DFT results

compound & symmetry & case & measured & functional & volume [Å3/atom] \\
\hline
HgO & P3_221, #154 & uniaxial [0001] strain of +1.6% & unstrained HgO (Imm2): volume = 16.13 Å³/atom (diffraction) & r²SCAN+D3(BJ) & 16.4 \\
Fe2CoGe & P4/mmm, #123 & - & - & PBEsol & 11.3 \\
MgCdZnSe2S & P1, #1 & - & - & HSE06 & 24.9 \\
YSO & Cmce, #64 & - & - & ωB97X & 16.9 \\
VMoSi & Ima2 & - & - & PET-MAD-S 1.6 (machine-learned potential) & 13.7 \\
Lu2NiZn & Amm2, #38 & - & - & MS-B86bl & 19.9 \\
Zr2SiAsTe2 & P-4m2, #115 & biaxial ε∥ = +0.75%, (001) plane & - & r²SCAN+D3(BJ) & 23.2 \\
AgAuCdSiS4 & I-4, #82 & - & - & PBEsol & 21.4 \\
Sc3Y2N5 & I4/mmm & - & - & LDA & 12.3 \\
CdO & P3m1 & - & CdO (Fm-3m): volume = 12.94 Å³/atom (diffraction) & r²SCAN+D3(BJ)-ATM & 16.2 \\
Sr2Ca4Te5Se & C2/m, #12 & - & - & MS0 & 33.6 \\
TiVN & P4/nmm & - & - & r²SCAN+rVV10 & 10.9 \\
Ti3Pd2 & I4/mmm, #139 & - & - & PBEsol & 15.6 \\
In4C2SSe & I-4, #82 & - & - & PBEsol & 21.1 \\
SrMgIn4Pd2 & Immm, #71 & - & - & r2SCAN & 23.1 \\
Ba2MgS2Cl2 & I4/mmm & - & - & PBEsol & 26.9 \\
Cs2LiInCl6 & P-3m1, #164 & uniaxial [1-100] strain of +1.5% & unstrained Cs2LiInCl6 (R-3m): volume = 28.02 Å³/atom (diffraction) & r²SCAN+D3(BJ)-ATM & 28.6 \\
GaAs & - & - & volume = 22.59 Å³/atom (diffraction) & MS2 & 23.0 \\
Pb2Mg2SeSTe2 & Pm, #6 & - & - & HSE06 & 27.1 \\
MgAg3 & P6_3/mmc, #194 & - & MgAg3 (Pm-3m): volume = 17.34 Å³/atom (diffraction) & PET-OMAD-S (machine-learned potential) & 17.0 \\
In7Sn2 & P-31m, #162 & biaxial ε∥ = +0.8%, (11-20) plane & - & r²SCAN+SOC & 26.7 \\
InAl2N3 & P-3m1, #164 & - & - & WC & 9.7 \\
Cd3ZnHgSe4Te & Cm & - & - & PBEsol & 28.1 \\
rocksalt AlN & - & biaxial ε∥ = -3.6%, (001) plane & unstrained AlN (P63mc): volume = 10.43 Å³/atom (diffraction) & AM05 & 7.9 \\
HfZrGe2As2 & P4mm & - & - & OFR2 & 18.4 \\
TiTaAl2 & Cmmm, #65 & - & - & PET-OMAD-S (machine-learned potential) & 16.0 \\
Co4HfNbSi4 & Cmmm & - & - & r²SCAN+rVV10 & 12.7 \\
tetragonal SiS2 & I-42d & -4.5% uniaxial strain along [001] & unstrained SiS2 (I-42d): volume = 21.34 Å³/atom (diffraction) & PET-MAD-S 1.6 (machine-learned potential) & 22.3 \\
CaMg3Se4 & Cm, #8 & uniaxial [010] strain of -3.6% & - & vdW-DF-cx & 28.5 \\
tetragonal scheelite BiVO4 & I4_1/a, #88 & biaxial ε∥ = +3%, (110) plane & unstrained BiVO4 (Pbcn): volume = 13.44 Å³/atom (diffraction) & PBEsol & 13.0 \\
LaLu2Ag & P4mm, #99 & - & - & PET-OMat-S (machine-learned potential) & 28.6 \\
LaIr3Pt2 & P6/mmm, #191 & - & - & r²SCAN+rVV10 & 18.0 \\